First-principles data

| crystal | symmetry | system | functional | remark | result | expt. |
|---|---|---|---|---|---|---|
| rutile manganese(II) fluoride | P4$_{2}$/mnm | - | r2SCAN+D3 | D3 may have made this false | K$_{0}$ 99 GPa | bulk modulus = 88.47 GPa (rutile, 300 K, isothermal, Hill average of single-crystal constants, pulse ultrasonic) |
| wurtzite BeO | P63mc | - | vdW-DF3-opt2 | - | K$_{0}$ 216 GPa | bulk modulus = 220 GPa (room temperature or extrapolated to static limit) |
| HoAu$_{2}$ | I4/mmm | - | PBE | - | lattice parameter a 3.731 Å; lattice parameter c 9.031 Å | a = 3.676, c = 8.934 Å (CaC2 type) |
| ZrO2 | P42/nmc | - | BLYP | - | V/N 12 Å3/atom | volume = 11.13 Å³/atom (diffraction) |
| D022 VPt$_{3}$ | I4/mmm | - | r2SCAN+rVV10 | - | heat of formation -0.5 eV per atom | formation enthalpy = -110 kJ/mol (direct synthesis calorimetry at 1473 K) |
| hexagonal CrH | P63/mmc | - | PBE+U | - | G$_{iso}$ 47.3 GPa; E$_{iso}$ 117 GPa; Poisson coefficient ν in the isotropic approximation 0.235; c$_{11}$ 152 GPa; c$_{12}$ 48.5 GPa; c$_{13}$ 33.0 GPa | - |
| zircon-type scandium phosphate | - | - | r2SCANh | - | computed E$_{gap}$ 6.3 eV | optical gap = 7.5 eV (powder, exciton peak in VUV luminescence excitation spectrum) |
| indium | I4/mmm | - | BEEF-vdW | - | P-wave velocity 2.26 km/s; v$_{T}$ 0.670 km/s; T$_{D}$ 71.4 K | longitudinal speed of sound = 2.5 km/s, transverse speed of sound = 710 m/s (A6 (tetragonal)), Debye temperature = 108 K (low-temperature value) |
| Ti$_{2}$AlC MAX phase | - | - | PBEsol | - | G$_{iso}$ 120 GPa; E$_{iso}$ 282 GPa; Poisson coefficient ν in the isotropic approximation 0.177; c$_{11}$ 320 GPa; c$_{12}$ 66.4 GPa; c$_{13}$ 64.5 GPa | shear modulus = 118 GPa, Young's modulus = 270 GPa (ceramic), Poisson's ratio = 0.19 |
| nickel carbonate | R$\bar{3}$c | - | revPBE | in its own antiferromagnetic order | magnetic moment 0.0 μB per atom | - |
| Nb2C | Pnma | - | PBEsol | - | lattice parameter a 10.866 Å; cell length b 3.074 Å; lattice parameter c 4.948 Å | - |
| Sr$_{2}$(VO)$_{3}$(SeO$_{3}$)$_{5}$ | Pnma | DFT+U geometry obtained with the r2SCAN functional | HSE06 | - | computed minimum direct band gap 4.00 eV | - |
| Na$_{2}$MnGe$_{2}$Se$_{6}$ | I4/mcm | - | HSE06+D3 | D3 may have made this false | computed E$_{gap}$ 2.4 eV | optical gap = 1.93 eV (an indirect gap, at an unstated temperature, by UV-vis-NIR spectroscopy) |
| InSb$_{2}$S$_{4}$Cl | C2/m | - | HSE06, corrected for spin-orbit coupling | - | computed E$_{gap}$ 2.2 eV | band gap = 1.8 eV (UV-vis diffuse reflectance) |
| powellite (calcium molybdate) | - | - | r2SCAN+D4 | - | c$_{33}$ 136 GPa; c$_{44}$ 38.5 GPa; c$_{66}$ 47.8 GPa | C33 = 126.5 GPa (tetragonal, single crystal, 298 K), C44 = 36.9 GPa (single crystal, 293 K), C66 = 45 GPa (tetragonal 4/m, single crystal) |
| alpha-manganese molybdate | - | - | PBE+U | - | V/N 15 Å3/atom | volume = 14.23 Å³/atom (diffraction) |